{"formula": "BaHg2P2", "sg": "#164", "xc": "LDA", "formation enthalpy [eV per atom]": -0.5}
{"formula": "O6WYbZr", "sg": "#99", "xc": "PBEsol", "remark": "doubtful", "mean NN distance [Å]": 1.985}
{"formula": "Li8MnO6", "sg": "R-3", "case": "at 2.5 GPa", "xc": "r2SCAN", "V/N [A^3/atom]": 8}
{"formula": "AgAsSe2", "sg": "P4/mmm", "xc": "PBE", "remark": "doubtful", "average electron speed at the Fermi level [10⁵ m/s]": 5.068}
{"formula": "BiOI", "case": "sheet, +3% uniaxial strain along a shortest lattice vector", "xc": "PBE0@PBE", "VBM depth below vacuum [eV]": 7.1}
{"formula": "HfO6Pb2Sn", "sg": "#99", "xc": "PBEsol", "formation enthalpy [eV per atom]": -2.1}
{"formula": "O6PbSr2Ti", "sg": "#123", "xc": "MACE-MPA-0 (machine-learned potential)", "shear modulus (VRH average) [GPa]": 73.83, "Hill Young's modulus E_H [GPa]": 186.4, "second-order elastic constant C11 [GPa]": 250.9, "second-order elastic constant C12 [GPa]": 70.74, "second-order elastic constant C13 [GPa]": 70.17, "second-order elastic constant C33 [GPa]": 254.8}
{"formula": "B6N5Sb", "sg": "#38", "xc": "r²SCAN+D3(BJ)", "density of states within about 0.4 eV of the Fermi energy [states/eV per atom]": 0.130}
{"formula": "ordered Hf0.75Ti0.25S2", "case": "two-dimensional structure", "xc": "HSE06+D3(BJ)", "VBM depth below vacuum [eV]": 6.7}
{"formula": "Ba2O6SnTa", "sg": "#123", "case": "biaxial ε_∥ = +1.5%, (001) plane", "xc": "SevenNet-0 (machine-learned potential)", "elastic strain energy [meV per atom]": 5.779, "average of the two in-plane principal stresses (tension taken as positive) [GPa]": 4.095}
{"formula": "Bi3O14PSi2", "sg": "#1", "xc": "PBEsol", "m_e* [m_e]": 0.62}
{"formula": "fluorite CaF2", "xc": "rSCAN", "remark": "without LO-TO splitting", "highest optical phonon frequency at Γ [cm-1]": 332, "experimental value": "highest zone-centre phonon 320 cm⁻¹ (fluorite, Raman spectroscopy)"}
{"formula": "CuH2NaO2", "sg": "#49", "xc": "PBE", "remark": "doubtful: the gap is so narrow that the bands may be crossed or inverted", "calculated lowest direct band-gap energy E_dir [eV]": 0.042}
{"formula": "sphalerite (SZn)", "xc": "PBEsol", "ε_s": 9, "experimental value": "static permittivity 8.9 (300 K, oscillator fit to infrared reflectivity)"}
{"formula": "Co3Rh", "sg": "#187", "case": "+1.2% strain applied along the [0001] axis", "xc": "PBEsol", "net magnetization [μB/atom]": 0.0}
{"formula": "B2 RuAl", "sg": "Pm-3m", "xc": "PBE", "density of states within about 0.2 eV of the Fermi energy [states/eV per atom]": 0.810, "average electron speed at the Fermi level [10⁵ m/s]": 5.412}
{"formula": "PbGe", "sg": "F-43m", "xc": "PBE", "density of states within about 0.2 eV of the Fermi energy [states/eV per atom]": 0.184, "average electron speed at the Fermi level [10⁵ m/s]": 7.920}
{"formula": "GaN", "case": "two-dimensional structure", "xc": "r2SCAN", "VBM depth below vacuum [eV]": 5.5}
{"formula": "B4Co2MnNi", "sg": "#6", "xc": "PBEsol", "mass density [g/cm^3]": 7.418, "mean NN distance [Å]": 1.957, "lattice constant a [Å]": 3.934, "unit cell dimension b [Å]": 3.016, "unit cell dimension c [Å]": 5.184, "lattice parameter β (conventional cell) [deg]": 91.10}
{"formula": "O4TiV", "sg": "#119", "case": "biaxial ε_∥ = +2.4%, (001) plane", "xc": "PET-OMat-S (machine-learned potential)", "V/N [A^3/atom]": 12}
{"formula": "WSb2", "sg": "Pnnm", "xc": "LDA", "V/N [A^3/atom]": 22}
{"formula": "ordered CdS0.5Se0.5", "sg": "#160", "xc": "PBEsol", "V/N [A^3/atom]": 27}
{"formula": "HgPbSe2", "sg": "#187", "xc": "PBE", "remark": "doubtful: it includes the strain energy of another functional's geometry", "formation enthalpy [eV per atom]": -0.2}
{"formula": "Al3As2P", "sg": "#119", "xc": "PBEsol", "calculated lowest direct band-gap energy E_dir [eV]": 1.704}
{"formula": "Al5Mn4Ta6", "sg": "#136", "xc": "PBE", "lattice constant a [Å]": 9.546, "unit cell dimension c [Å]": 5.140}
{"formula": "Se2V", "case": "two-dimensional structure", "xc": "PBE", "lattice constant a [Å]": 3.349, "mean NN distance [Å]": 2.495, "thickness t measured between outermost atomic centres [Å]": 3.153}
{"formula": "Fe2MnPd4Pt5", "sg": "#25", "case": "+2% strain applied along the [010] axis", "xc": "revPBE", "net magnetization [μB/atom]": 1.1}
{"formula": "ordered In0.5Ga0.5", "sg": "#166", "xc": "SevenNet-0 (machine-learned potential)", "formation enthalpy [eV per atom]": 0.1}
{"formula": "CuMg4O5", "sg": "#87", "xc": "PBE", "DOS at E_F [states/eV per atom]": 0.477, "maximum local spin moment [Bohr magnetons]": 0.598}
{"formula": "NiTi", "sg": "#129", "xc": "PBE", "mass density [g/cm^3]": 6.439, "mean NN distance [Å]": 2.507, "lattice constant a [Å]": 3.107, "unit cell dimension c [Å]": 5.693, "average Ni-site bond length (9 nearest neighbors) [Å]": 2.579, "experimental value": "NiTi (phase not stated): density 6450 kg/m³"}
{"formula": "FeCoB2", "sg": "I-4m2", "xc": "r2SCAN", "density of states within about 0.2 eV of the Fermi energy [states/eV per atom]": 0.313, "near-E_F spin polarization [%]": -42.43, "maximum local spin moment [Bohr magnetons]": 1.853}
{"formula": "O6PbSn2Sr", "sg": "#123", "xc": "PBE", "remark": "doubtful: it includes the strain energy of another functional's geometry", "formation enthalpy [eV per atom]": -1.7}